{"formula": "CuAu-type In0.5Ga0.5P", "xc": "PBEsol", "compression modulus [GPa]": 75}
{"formula": "trigonal HfSn3Se8", "sg": "P-3m1, No. 164", "xc": "PBE+D3(BJ)", "remark": "doubtful: the gap is so narrow that the bands may be crossed or inverted", "computed band gap Eg [eV]": 0.05}
{"formula": "(11-20) rhombohedral ScAlO3 surface", "sg": "R3c, No. 161", "case": "film thickness 10.2 Å", "xc": "r2SCAN0", "computed band gap Eg [eV]": 6.67}
{"formula": "monoclinic ordered Sc0.8In0.2N", "sg": "C2/m, No. 12", "xc": "PBEsol", "electron band mass [mₑ]": 0.41}
{"formula": "argutite (GeO2)", "case": "(100) facet, film thickness 8.9 Å", "xc": "LDA", "electron affinity (EA) [eV]": 6.46}
{"formula": "tetragonal Sr2Pb3", "sg": "P4/mbm, No. 127", "xc": "optB88-vdW", "ΔEf [eV/atom]": -0.50}
{"formula": "(11-20) trigonal VNbN2 surface", "sg": "P3m1, No. 156", "case": "film thickness 4.7 Å", "xc": "PBE", "mean NN distance [angstrom]": 1.900, "film thickness (nucleus to nucleus) [angstrom]": 3.321, "shortest interatomic distance [angstrom]": 1.851}
{"formula": "tetragonal Ba2TiVO6", "sg": "P4/mmm, No. 123", "xc": "PBE", "electronic density of states near the Fermi level (within about 0.4 eV) [states/eV per atom]": 0.240, "electron spin polarization in an energy window around EF [%]": 71.93}
{"formula": "monoclinic NbWO4", "sg": "P21/c, No. 14", "xc": "PBE", "electronic density of states near the Fermi level (within about 0.4 eV) [states/eV per atom]": 0.942}
{"formula": "orthorhombic Si4C3Ge", "sg": "Amm2, No. 38", "case": "indium-on-silicon substitution (InSi) (next to 4 C), substitution level 1/16", "xc": "LDA", "remark": "doubtful: it includes the strain energy of another functional's geometry", "substitutional energy [eV]": -0.12}
{"formula": "monoclinic ordered In4Se0.5S2.5", "sg": "P2/m, No. 10", "xc": "r2SCAN+D4", "volume [Å³/atom]": 26.0}
{"formula": "trigonal ordered Sn0.25Si0.25Ge0.5", "sg": "P31m, No. 157", "xc": "PBEsol", "electronic density of states near the Fermi level (within about 0.4 eV) [states/eV per atom]": 0.096, "formation energy referenced to the P3m1 phases of SnGe3 and SnSi3 [meV/atom]": 4.064}
{"formula": "BiSb3Te6", "case": "iodine-on-tellurium substitution (ITe) (site 3 of 6) in a sheet, substitution level 1/18", "xc": "PBEsol", "substitutional energy [eV]": -0.17}
{"formula": "rhombohedral Fe3GaO6", "sg": "R3, No. 146", "case": "germanium-on-gallium substitution (GeGa), substitution level 1/4", "xc": "PBE", "substitutional energy [eV]": 0.54}
{"formula": "WO3", "sg": "Pm-3m", "xc": "PBEsol", "volume [Å³/atom]": 13.8, "observed": "WO3 (P21/c): volume = 13.24 Å³/atom (diffraction)"}
{"formula": "(110) cubic VNiSi surface", "sg": "F-43m, No. 216", "case": "film thickness 5.7 Å", "xc": "PBE", "total magnetic moment per atom [μ_B/atom]": 0.12}
{"formula": "Hg2ZnS3", "sg": "Imm2", "xc": "PBE", "remark": "doubtful: the gap is so narrow that the bands may be crossed or inverted", "computed band gap Eg [eV]": 0.11}
{"formula": "(100) monoclinic Ti2BC surface", "sg": "P21/m, No. 11", "case": "film thickness 4.4 Å", "xc": "PBE", "electron work function [eV]": 3.17}
{"formula": "In5N2As3", "sg": "R3m", "xc": "PET-OMAD-S (machine-learned potential)", "elastic constant C44 [GPa]": 20.69, "ν_VRH": 0.340, "empirical-model Hv [GPa]": 3.776, "longitudinal acoustic velocity (polycrystalline average) [km s⁻¹]": 4.131, "vt (polycrystal) [km s⁻¹]": 2.034, "elastic-constant Debye temperature TD [K]": 240.1}
{"formula": "Y8BiSb3S6", "sg": "P-6m2", "xc": "PET-OMat-S (machine-learned potential)", "highest Gamma-point phonon wavenumber of the calculated cell [cm-1]": 322.7, "formation energy referenced to the P-6m2 phases of Y4Sb2S3 and Y4Bi2S3 [meV/atom]": 4.976}
{"formula": "(11-20) trigonal Cs2PtC2 surface", "sg": "P-3m1, No. 164", "case": "film thickness 11.2 Å", "xc": "PBEsol", "surface energy [J/m^2]": 0.27}
{"formula": "(100) tetragonal GeSc2S4 surface", "sg": "I-4m2, No. 119", "case": "film thickness 7.8 Å", "xc": "HSE06", "electron affinity (EA) [eV]": 3.58}
{"formula": "ThCr2Si2-type BaRu2As2", "sg": "I4/mmm", "xc": "PBE", "a-axis length [angstrom]": 4.195, "lattice constant c [angstrom]": 12.33, "observed": "a = 4.152, c = 12.25 Å (ThCr2Si2-type tetragonal, 300 K, powder XRD)"}
{"formula": "CdInAlS4", "case": "neutral sulfur monovacancy (VS) (next to 3 Cd and 1 In) in a sheet, 28-atom supercell", "xc": "PBE", "remark": "doubtful", "IP [eV]": 4.97}
{"formula": "monoclinic Pt3S2Se4", "sg": "C2/m, No. 12", "case": "atomically thin sheet, 1L nanosheet", "xc": "PBE0", "computed minimum direct energy gap [eV]": 3.024}
{"formula": "orthorhombic SrSi6N8", "sg": "Imm2, No. 44", "case": "oxygen-on-nitrogen substitution (ON) (site 1 of 3), substitution level 1/16", "xc": "PBEsol", "computed widest band gap in the vicinity of the Fermi level [eV]": 2.997, "computed HOMO-LUMO energy gap ΔEHL [eV]": 0.000, "observed": "undoped SrSi6N8 (Imm2): band gap = 3.6 eV (powder, diffuse reflectance edge)"}
{"formula": "rhombohedral CoFe", "sg": "R-3m, No. 166", "xc": "PBE", "volume [Å³/atom]": 11.4, "observed": "CoFe (Pm-3m): volume = 11.66 Å³/atom (diffraction)"}
{"formula": "tetragonal Tl3InS4", "sg": "I422, No. 97", "xc": "PET-OMat-S (machine-learned potential)", "volume [Å³/atom]": 27.2}
{"formula": "(11-20) trigonal CoCuGa3 surface", "sg": "P3m1, No. 156", "case": "film thickness 4.1 Å", "xc": "PBE", "mean NN distance [angstrom]": 2.456, "film thickness (nucleus to nucleus) [angstrom]": 2.490, "shortest interatomic distance [angstrom]": 2.421}
{"formula": "monoclinic Ag3InBi2O6", "sg": "C2/m, No. 12", "xc": "PBE", "computed band gap Eg [eV]": 1.51}
{"formula": "aphthitalite (K1.5Na0.5SO4)", "case": "cesium-on-potassium substitution (CsK) (20-fold site), substitution level 1/9", "xc": "PBEsol", "a-axis length [angstrom]": 5.717, "lattice constant c [angstrom]": 7.402, "mean separation between the doped site and its nearest neighbour (NN) [angstrom]": 2.779, "change in average atomic volume [%]": 3.256}
{"formula": "(110) zincblende ScN surface", "sg": "F-43m, No. 216", "case": "film thickness 5.1 Å", "xc": "HSE06", "electron affinity (EA) [eV]": 2.02}